Ge5Si3 (space group R3m, #160), +2.4% uniaxial deformation along [11-20], cell otherwise fixed by Tersoff (force field) => lowest optical phonon at the zone centre (negative if imaginary) 77.42 cm⁻¹
Y2Cu3Si (space group R-3m, #166) by HSE12s => density of states within about 0.2 eV of the Fermi level 0.499 states/eV per atom
IrSi (space group P4/nmm, #129) by MS1 => formation energy -0.3 eV per atom; vs measured: IrSi (Pnma): formation enthalpy -0.694 eV/atom (298 K)
Tl3In2Cl2Br3 (space group Cm) by r2SCAN meta-GGA => highest zone-centre vibration of the computed cell 124.3 cm⁻¹
RbZnSb (space group P63/mmc) by PET-MAD-S 1.6 (machine-learned potential) => formation energy -0.5 eV per atom
corundum-type In2S3, +1% (10-10) biaxial strain by r2SCAN+D4 => volume 22 Å³ per atom; vs measured: unstrained In2S3 (R-3c): volume 21.83 Å³/atom (diffraction)
Zr2PSe2 (space group C2/m) by r2SCAN+D3(BJ) => volume 22 Å³ per atom
MgZnO2 (space group Cmmm, #65), +1% (001) biaxial strain by revPBE0 => computed smallest direct gap 4.568 eV; vs measured: MgZnO2 (alloy, P63mc): band gap 4.5 eV (film)